K₂FeCl₅ (space group #123) | r2SCAN+U | largest atomic moment 4.02 μB | magnetisation 0.00 T | lead of parallel spins over the best other order -117 meV per magnetic atom
Ca₂VTcO₆ (space group #14) | r2SCAN+U | largest atomic moment 1.51 μB | magnetisation 0.00 T | lead of parallel spins over the best other order -59.1 meV per magnetic atom
MgIr2O6 (space group C2/m) | DFT-r2SCAN | largest atomic moment 0.70 μB | magnetisation 0.00 T | lead of parallel spins over the best other order -43 meV per magnetic atom
Co4NiPt (space group C2) | DFT-r2SCAN | largest atomic moment 2.05 μB | magnetisation 1.44 T | size of the spin polarisation at Fermi level 71 % | lead of parallel spins over the best other order 111.9 meV per magnetic atom
ScFe₆Ge₆ (space group #191) | DFT-r2SCAN | largest atomic moment 2.52 μB | magnetisation 0.00 T | size of the spin polarisation at Fermi level 0.0 % | lead of parallel spins over the best other order -24 meV per magnetic atom; vs lab value: ordered moment = 1.52 μB (for Fe, 2 K, powder neutron diffraction)
ThFe₂Al₃ (space group #65) | DFT-r2SCAN | largest atomic moment 2.43 μB | magnetisation 0.00 T | size of the spin polarisation at Fermi level 0.0 % | lead of parallel spins over the best other order -19 meV per magnetic atom
Gd₃NCl₆ (space group #8) | r2SCAN+rVV10 (remark: the magnetic order is undecided) | largest atomic moment 6.90 μB | magnetisation 0.37 T | lead of parallel spins over the best other order -2 meV per magnetic atom
BaSrRh₃Au (space group #160) | DFT-r2SCAN | largest atomic moment 0.39 μB | magnetisation 0.00 T | size of the spin polarisation at Fermi level 0.0 % | lead of parallel spins over the best other order -12 meV per magnetic atom
Cu₂MgO₄ (space group #12) | r2SCAN+rVV10 | largest atomic moment 1.00 μB | magnetisation 0.00 T | lead of parallel spins over the best other order -10.4 meV per magnetic atom
CsFeO₂ (space group #62) | r2SCAN+U | largest atomic moment 3.66 μB | magnetisation 0.00 T | lead of parallel spins over the best other order -362.2 meV per magnetic atom; vs lab value: CsFeO2 (Pbca): ordered moment = 3.9 μB (for Fe, neutron powder diffraction)
U₂BN (space group #166) | DFT-PBE | largest atomic moment 0.99 μB | magnetisation 0.00 T | size of the spin polarisation at Fermi level 0.0 % | lead of parallel spins over the best other order -7 meV per magnetic atom
YRh2O6 (space group P-31m) | DFT-r2SCAN (remark: the magnetic order is undecided) | largest atomic moment 0.68 μB | magnetisation 0.00 T | lead of parallel spins over the best other order -1 meV per magnetic atom